Compound; Space group; Case; Functional; Remark; Result; experimental value
Ti₃Ni₄Ga₂; P3̄m1; -; r²SCAN; -; "shear modulus 44 GPa; Young's modulus 121 GPa"; -
TbNbO4; C2/c; -; r2SCAN+rVV10; -; volume 12 Å³ per atom; volume 12.99 Å³/atom (296 K, diffraction)
Y₁₆PdAl₁₅O₄₈; P1̄; (120) surface; r²SCAN; -; surface energy 1.6 J/m²; -
Sc₂SbSe; Pmmn; (101) surface; r2SCAN+rVV10; -; surface energy 1.0 J/m²; -
NaCdGeAs2; P-1; -; r²SCAN; -; static permittivity that screens a point charge 17.6; -
Sr₁₆Cr₇RhSb₈O₄₈; I4/m; -; r2SCAN+U; -; net magnetic moment 0.0 μB per atom; -
D8m V₅Si₃; -; Nᵢ; GGA-PBEsol; -; "binding energy of one added N atom 0.50 eV; volume that one added N atom takes up 4.6 Å³; change of the cell's net moment with one N atom added 0.00 μB"; -
Sc₄HfN₅; Immm; (103) surface; DFT-LDA; -; surface energy 2.1 J/m²; -
Lu₂RuSn₂; C2/m; -; r²SCAN; -; "elongation of the equilibrium shape 1.21; flatness of the equilibrium shape 1.09; share of the equilibrium shape on its main form of face 23.8 %; mean surface energy of the equilibrium shape 1.10 J/m²; formation energy of a 5 nm particle -0.412 eV per atom; sphericity of the equilibrium shape 0.92"; -
PbNi₇B₁₆O₃₂; C2; -; r2SCAN+U; -; formation energy -2.2 eV per atom; -
Ag₃VO₄; C2/c; (111̄) surface; band alignment (HSE06, as a correction to r2SCAN); about 0.6 eV less on a face of like energy; "barrier for holes from cubic SiC by HSE06 0.02 eV; limiting barrier from cubic SiC by HSE06 at the most stable face 0.02 eV"; -
Ca₂Zn₁₂Al₅; R3̄m; -; r²SCAN; -; "shear modulus 46 GPa; Young's modulus 115 GPa"; -
B33 ZrNi; Cmcm; -; r²SCAN; -; volume 17 Å³ per atom; volume 16.65 Å³/atom (diffraction)
YPd; Cmcm; (010) surface; r²SCAN; -; work function 3.0 eV; -
NaZr₃Te₆; P3̄m1; -; rev-vdW-DF2; -; computed band gap 0.0 eV; -
cubic In₂Ge₂O₇; -; -; r2SCAN's harmonic phonons, and in part a learned potential's expansion of a structure that it relaxed and DFT didn't; -; "zero-point shift of the gap, with r2SCAN's phonons -530 meV; shift of the gap at 300 K from the static crystal's, with r2SCAN's phonons -685 meV; change of the gap with temperature near 300 K, with r2SCAN's phonons -0.909 meV/K"; -